First-principles data

At the r2SCAN+rVV10 level, SnGa$_{4}$Te$_{9}$ (space group P4) shows a theoretical density of 5.81 g/cm³, a ΔE vs. competing phases of 25 meV atom⁻¹ and a cohesive energy E$_{c}$ of 3.02 eV per atom.

At the r²SCAN level, IrZnGa2 (space group P42/mnm) shows an average volume per atom of 17.5 Å3/atom.

According to HSE, GaPSe$_{4}$ (space group P$\bar{4}$2c) has a theoretical band-gap energy of 2.32 eV.

At the r2SCAN+rVV10 level, a Cu$_{3}$Rb$_{2}$Se$_{3}$(132) slab (space group Cmcm) shows a WF of 3.60 eV.

At the r2SCAN+rVV10 level, InSb$_{3}$S$_{6}$ (space group C2/m) shows a static dielectric constant of 67.2.

At the r2SCAN+rVV10 level, cubic nitrogen tetroxide (space group Im$\bar{3}$) shows an average volume per atom of 12.2 Å3/atom. Experimentally, it has a volume of 12.94 Å³/atom (100 K, diffraction).

According to r²SCAN, ZnGe$_{3}$Sb$_{2}$ (space group P$\bar{4}$2$_{1}$m) has an E$_{form}$ of 0.07 eV per atom.

According to r2SCAN+rVV10, LaTlTeSe (space group F$\bar{4}$3m) has an incompressibility of 37 GPa.

According to r²SCAN, a CuNbSi(210) slab (space group Pnma) has a surface energy of 2.03 J/m2.

At the r2SCAN, from the optical spectrum level, MgIrB (space group P6222) shows a Drude plasma frequency of 2.06 eV.

At the r²SCAN level, ZrNbN (space group P4/mmm) shows a theoretical density of 7.74 g/cm³, a ΔE vs. competing phases of 20 meV atom⁻¹, a cohesive energy E$_{c}$ of 6.92 eV per atom and a density of states at the Fermi level of 0.52 per eV per atom.

According to r²SCAN, a GaTi$_{3}$C$_{4}$(100) slab (space group Pm$\bar{3}$m) has a surface energy of 1.47 J/m2.

At the r²SCAN level, a NiMgSi(102) slab (space group Pnma) (no spin) shows a surface energy of 1.38 J/m2.

At the r²SCAN level, a TaAgSi$_{2}$O$_{7}$(201) slab (space group P4bm) (remark: may be polar) shows a surface energy of 1.37 J/m2.

At the r²SCAN level, SnIn$_{3}$O$_{6}$ (space group R3) shows a theoretical density of 7.11 g/cm³, a ΔE vs. competing phases of 114 meV atom⁻¹, a cohesive energy E$_{c}$ of 4.45 eV per atom and a density of states at the Fermi level of 0.09 per eV per atom.

At the AMSET without the carriers' screening of phonons (r2SCAN's bands fitted to HSE06's, with spin-orbit coupling) level, monoclinic zinc diarsenide shows a ratio of POP to total scattering rate for electrons in the pristine crystal at T = 600 K of 90 %, an n-type power factor anisotropy at 600 K (AMSET, best-axis peak over worst-axis value at the same doping) of 81.7, an AMSET power factor at 600 K and optimal electron doping along the most favourable axis of 75.9 μW/(cm K²), an n-type electrical conductivity from AMSET at a carrier density of 10¹⁹ cm⁻³ and T = 600 K of 300 S/cm and an AMSET carrier mobility at an n-type doping level of 10¹⁹ cm⁻³ and T = 600 K of 187 cm²/Vs.